First-principles data

Task: estimate the DFT (r2SCAN) result for Ta-site vanadium in Pd<sub>4</sub>TaMg<sub>3</sub> [P4/mmm, tetragonal] (1 of 4 replaced).
Answer: density of states within about 0.4 eV of the Fermi energy 0.414 states/eV per atom, spin polarization ratio near the Fermi energy 1.45 %, total spin magnetic moment of the cell 2.675 Bohr magnetons and highest spin moment of any atom 2.167 Bohr magnetons

Task: estimate the DFT (LDA) result for Ba2AuP [Fm-3m].
Answer: conduction-band effective mass 0.11 mₑ

Q: What does DFT-PBEsol give for Sn<sub>2</sub>Rh [I4/mcm, tetragonal]?
A: The average volume per atom is 19 A^3/atom.
When it is measured, the volume is 19.25 Å³/atom (diffraction).

Q: What does LC-ωPBE give for a P<sub>i</sub><sup>×</sup> center in CaGeP<sub>2</sub>O<sub>8</sub> [C2/c, monoclinic] (supercell size: 48 atoms)?
A: The theoretical E<sub>LUMO</sub> − E<sub>HOMO</sub> is 7.466 eV, the total spin magnetic moment of the cell is 1 Bohr magnetons and the highest spin moment of any atom is 0.268 Bohr magnetons.

Q: What does HISS give for the (11-20) face of wurtsalt ZrZnN<sub>2</sub> [P3m1, trigonal] (slab thickness = 4.9 Å)?
A: The ionization potential is 4.9 eV.

Q: What does PET-OMat-S (machine-learned potential) give for Ga<sub>4</sub>IrCo<sub>3</sub> [Pmmm, orthorhombic]?
A: The elastic-constant Debye temperature T<sub>D</sub> is 333.7 K.

Q: What does r2SCAN+rVV10 give for Ga<sub>2</sub>InAs<sub>2</sub>Sb [P1, triclinic]?
A: The average volume per atom is 26 A^3/atom.

Q: What does CAM-B3LYP give for a Vac<sub>O</sub><sup>×</sup> center (site 1 of 3) in WLa<sub>2</sub>O<sub>6</sub> [P2<sub>1</sub>/c, monoclinic] (supercell size: 36 atoms)?
A: The theoretical E<sub>LUMO</sub> − E<sub>HOMO</sub> is 4.510 eV, the total spin magnetic moment of the cell is 2 Bohr magnetons and the highest spin moment of any atom is 0.542 Bohr magnetons.

Q: What does DFT (r2SCAN) give for the (110) face of ordered Mg<sub>1.5</sub>Zn<sub>0.5</sub>In [P4/mmm, tetragonal] (slab thickness = 8.9 Å)?
A: The mean NN distance is 2.958 Å, the slab thickness d between the centres of the outermost atoms is 7.213 Å and the minimum nearest-neighbour distance is 2.737 Å.

Q: What does HSE03 give for InPt<sub>2</sub>La<sub>2</sub> [P4/mbm, tetragonal]?
A: The density of states within about 0.4 eV of the Fermi energy is 0.534 states/eV per atom.

Task: estimate the OFR2 result for a Vac<sub>Se</sub><sup>×</sup> center (next to 2 Cr, 1 Cu and 1 Sb) in Cr<sub>3</sub>Cu<sub>2</sub>SbSe<sub>8</sub> [R-3m, rhombohedral] (supercell size: 28 atoms).
Answer: density of states within about 0.4 eV of the Fermi energy 0.303 states/eV per atom, spin polarization ratio near the Fermi energy 37.28 %, total spin magnetic moment of the cell 16.81 Bohr magnetons and highest spin moment of any atom 3.098 Bohr magnetons

Task: estimate the rVV10 result for an I<sub>Se</sub> center (site 1 of 4) in Sn<sub>2</sub>TiS<sub>2</sub>Se<sub>4</sub> [Cm, monoclinic] (1 of 12 replaced).
Answer: substitution energy E<sub>sub</sub> -0.7 eV